First-principles data

trigonal ordered Mg0.5Cd0.5CuO2 in P3m1, #156 | PBEsol | volume per atom: 12.0 Å3/atom
monoclinic GeNiPdSi in Pm, #6, at 9 GPa | WC | volume per atom: 13.3 Å3/atom
CdZn2PAs in P4mm | PBE | volume per atom: 21.5 Å3/atom
RbCd2AsTe in I-4m2 | PBE | volume per atom: 38.6 Å3/atom
trigonal ordered Na1.5Li1.5P in P3m1, #156 | SevenNet-0 (machine-learned potential) | volume per atom: 19.6 Å3/atom
rock-salt HfN in Fm-3m | r²SCAN | volume per atom: 11.5 Å3/atom [observed: volume = 11.53 Å³/atom (diffraction)]
LaAu2 in P6/mmm | PBEsol | volume per atom: 23.3 Å3/atom
rhombohedral CHf5N4 in R-3m, #166, -1.6% biaxial strain in the (0001) plane | PBEsol | volume per atom: 11.4 Å3/atom
cubic perovskite CsHgF3 in Pm-3m, +1.2% biaxial strain in the (001) plane | RPBE | volume per atom: 22.0 Å3/atom [observed: unstrained CsHgF3 (Pm-3m): volume = 19.09 Å³/atom (diffraction)]
tetragonal BaPbS6Ti2 in P4/mmm, #123 | PBEsol | volume per atom: 21.2 Å3/atom
rhombohedral Al4CoPt3 in R3, #146 | PBEsol | volume per atom: 13.8 Å3/atom
monoclinic ordered Al0.625In0.375P0.25As0.25Sb0.5 in Cm, #8, +0.8% biaxial strain in the (010) plane | PBEsol | volume per atom: 27.3 Å3/atom